Simulation summary

| compound | symmetry | system | method | remark | result | measured |
|---|---|---|---|---|---|---|
| corundum-type V2O3 | R-3c | - | LAK | in its own antiferromagnetic order | magnetization M 0.0 μB/atom | - |
| α-caesium chloride | Pm-3m | geometry optimized at the r²SCAN+rVV10 level | HISS | - | computed energy band gap 7.2 eV | band gap 8.3 eV (CsCl type, mostly low-temperature values) |
| CeRu4P12 | Im-3 | - | BEEF-vdW | - | site-resolved spin magnetic moment of Ce 0.00 μB | - |
| wakefieldite (cerium orthovanadate) | - | - | optB86b-vdW | - | mean atomic volume 14 Å³ per atom | volume 14.73 Å³/atom (diffraction) |
| pyrope (Al<sub>2</sub>Mg<sub>3</sub>Si<sub>3</sub>O<sub>12</sub>) | - | - | rVV10 | - | mean atomic volume 10 Å³ per atom | volume 9.39 Å³/atom (diffraction) |
| cochromite (cobalt(II) chromite) | - | - | PBE+U | - | ΔH<sub>f</sub> -2.1 eV per atom | formation enthalpy -1437.5 kJ/mol (298.15 K) |
| zinc-blende GaSb | F-43m | - | HSEsol | - | TO phonon frequency at Γ 232 cm⁻¹ | zone-centre TO phonon 28.3 meV, or 228 cm⁻¹ (zincblende, inelastic neutron scattering) |
| hafnium indium carbide MAX phase | - | - | DFT-HSE06 | - | mean atomic volume 18 Å³ per atom | - |
| TlAsSe2 | P21/c | - | optB88-vdW | - | ΔH<sub>f</sub> -0.2 eV per atom | - |
| cotunnite-type calcium dihydride | Pnma | - | LAK | - | mean atomic volume 12 Å³ per atom | volume 12.23 Å³/atom (293 K, diffraction) |
| orthorhombic sulfate of potash | - | - | B3LYP | - | computed energy band gap 7.2 eV | - |
| EuK<sub>2</sub>GeSe<sub>5</sub> | P2<sub>1</sub>/c | - | BEEF-vdW | - | ΔH<sub>f</sub> -1.1 eV per atom | - |
| LaRh | Cmcm | - | revPBE | - | lattice parameter a 4.021 Å; b-axis lattice constant 11.514 Å; c-axis length 4.223 Å | - |
| uvarovite garnet Cr<sub>2</sub>Ca<sub>3</sub>Si<sub>3</sub>O<sub>12</sub> | - | - | r2SCANh | in its own antiferromagnetic order | magnetization M 0.0 μB/atom | - |
| half-Heusler BiPdGd | - | - | BLYP | - | polycrystalline shear modulus G 28.2 GPa; aggregate Young's modulus 73.7 GPa; ν (polycrystalline) 0.307; C<sub>11</sub> 98.9 GPa; C<sub>12</sub> 46.1 GPa; C<sub>13</sub> 46.1 GPa | Young's modulus 102 GPa (half-Heusler, polycrystal, PEM) |
| Sn<sub>3</sub>Ce | Pm-3m | - | B3LYP | - | magnetization M 0.3 μB/atom | - |
| C40 TaSi2 | P6422 | - | DFT (LDA) | - | magnetization M 0.0 μB/atom | - |
| Cu<sub>2</sub>SrO<sub>2</sub> | I4<sub>1</sub>/amd | geometry optimized with r2SCAN | DD-r2SCANH with spin-orbit coupling | - | computed energy band gap 3.5 eV | band gap 3.3 eV (298 K) |
| bismuth oxide iodate | Pca2<sub>1</sub> | - | revPBE+D3 | - | ΔH<sub>f</sub> -0.8 eV per atom | - |
| niningerite (magnesium sulphide) | - | - | PET-MAD (a learned potential that was trained on r2SCAN), at its own relaxed structure and not DFT's | - | ΔH<sub>f</sub> -1.7 eV per atom | formation enthalpy -346 kJ/mol (rock salt) |
| thallium selenide iodide | P4/mnc | - | DFT-r2SCAN | - | cohesion energy 2.51 eV per atom | - |
| Ba<sub>4</sub>Ge<sub>3</sub>S<sub>9</sub>Cl<sub>2</sub> | P6<sub>3</sub> | - | DFT-r2SCAN | - | lattice parameter a 9.925 Å; c-axis length 12.201 Å | a = 9.82, c = 12.054 Å (293 K, diffraction) |
| K<sub>2</sub>Mn(SO<sub>4</sub>)<sub>2</sub>·2H<sub>2</sub>O | P-1 | - | DFT-r2SCAN | - | site-resolved spin magnetic moment of Mn 4.26 μB | - |
| cubic potassium cobalt trifluoride | - | - | optB88-vdW | - | lattice parameter a 4.071 Å | a = 4.069 Å (cubic perovskite, single crystal, 293 K, X-ray diffraction) |
| ferrous iodide | P-3m1 | - | HSEsol | - | computed energy band gap 2.8 eV | - |
| KAl3(SO4)2(OH)6 | R-3m | - | vdW-DF2 | - | v<sub>L</sub> 6.83 km/s; S-wave velocity V<sub>S</sub> 4.23 km/s; Debye temperature T<sub>D</sub> 635 K | - |
| LiF | Fm-3m | - | rVV10 | - | K<sub>0</sub> 74 GPa | bulk modulus 70 GPa (isothermal, extrapolated to 0 K) |
| CsCl-type iron monoaluminide | - | - | HSE06+D3 | in its own antiferromagnetic order | magnetization M 0.0 μB/atom | - |
| beta-tripotassium hexafluoroaluminate | - | - | HSEsol | - | computed energy band gap 8.8 eV | - |
| galaxite (manganese aluminum oxide) | - | - | DFT-PBEsol | - | ΔH<sub>f</sub> -2.6 eV per atom | formation enthalpy -2104.6 kJ/mol (298 K) |
| WB4 | P63/mmc | - | DFT-r2SCAN | - | C<sub>33</sub> 1019 GPa; C<sub>44</sub> 175 GPa; C<sub>66</sub> 232 GPa | - |
| sodium sulphite | P-3 | - | MS2 | - | mean atomic volume 13 Å³ per atom | volume 13.10 Å³/atom (diffraction) |